Q: What does PBE+D3(BJ) give for W2S3Se [Cm, No. 8] (at 3 GPa)?
A: The atomic volume is 17.2 Å³/atom.

Task: estimate the rev-vdW-DF2 result for MoReS4 [P-6m2] (at 6 GPa).
Answer: mean density of states in a window of roughly ±0.2 eV centred on E_F 0.492 states/eV per atom

Task: estimate the PET-OMAD-S (machine-learned potential) result for Ta5Nb3C8 [R3m] (-0.75% uniaxial strain along [0001]).
Answer: atomic volume 10.9 Å³/atom

Q: What does DFT (PBE) give for InNi4Mn2Sb [R-3m, No. 166] ((0001) in-plane biaxial strain of +1%, no out-of-plane cell relaxation)?
A: The average nearest-neighbour interatomic distance is 2.608 angstrom, the d_min(Mn–first shell) is 2.611 angstrom and the distance from manganese to the furthest atom in its first coordination sphere is 3.090 angstrom.

Q: What does DFT (PBE) give for Ni2KSe2 [I4/mmm, No. 139]?
A: The mean density of states in a window of roughly ±0.2 eV centred on E_F is 1.210 states/eV per atom.

Q: What does DFT (PBE) give for TiO2 [P3221] (+1.6% biaxial strain in the (0001) plane, other dimensions held)?
A: The frequency of the lowest Γ-point optical mode (negative values denote imaginary frequencies) is 68.37 cm-1.

Q: What does DFT (PBEsol) give for akimotoite (MgSiO3) [R-3, No. 148] (uniaxial [0001] strain of +1%)?
A: The average Poisson strain is -0.128 %.

Task: estimate the DFT (PBEsol) result for AlYN2 [P3m1, No. 156].
Answer: orientationally averaged effective hole mass (harmonic average) 1.924 m₀

Q: What does PBE+D3(BJ) give for NbPI [P-6m2, No. 187] (+0.5% biaxial strain parallel to (0001))?
A: The a is 3.564 angstrom, the lattice parameter c is 11.77 angstrom, the crystallographic density D_x is 6.431 g cm⁻³, the average nearest-neighbour interatomic distance is 2.657 angstrom, the d_min(Nb–first shell) is 2.497 angstrom and the distance from niobium to the furthest atom in its first coordination sphere is 2.817 angstrom.

Q: What does PW91 give for BiAs3Se2Te4 [Imm2, No. 44]?
A: The mean density of states in a window of roughly ±0.2 eV centred on E_F is 0.517 states/eV per atom.

Q: What does r2SCAN meta-GGA give for Ti3Co3Ge2Si [P-6] (+3.6% uniaxial strain along [1-100])?
A: The mean density of states in a window of roughly ±0.2 eV centred on E_F is 0.769 states/eV per atom, the E_strained − E_unstrained is 11.22 meV/atom and the uniaxial stress (tension positive) is 7.315 GPa.

Task: estimate the HSE06@PBE result for a freestanding sheet of W2MoTe6.
Answer: EA 3.19 eV

Task: estimate the DFT (PBEsol) result for a freestanding sheet of VAsBr (keeping the TaAsBr lattice).
Answer: mean density of states in a window of roughly ±0.2 eV centred on E_F 0.888 states/eV per atom, spin polarization P close to the Fermi level -33.55 % and maximum atom-resolved spin moment 0.362 μ_B

Task: estimate the r2SCAN meta-GGA result for Pb4SSeTe2 [Pm, No. 6] (remark: doubtful: it includes the strain energy of another functional's geometry).
Answer: E_form -0.56 eV per atom

When unstrained SiO2 (P6222) is measured, the volume is 13.23 Å³/atom (diffraction).
Q: What does non-SCC DFTB (tight binding) give for β-quartz SiO2 (-1.6% biaxial strain parallel to (0001))?
A: The atomic volume is 12.9 Å³/atom.

Measurements on unstrained SiC (alpha, wurtzite, P63mc) find an electron mass of 0.6 m_e (300 K).
Q: What does GFN1-xTB (tight binding) give for 27R-SiC [R3m, No. 160] (+2.4% biaxial strain parallel to (0001))?
A: The effective mass of electrons is 0.59 m₀.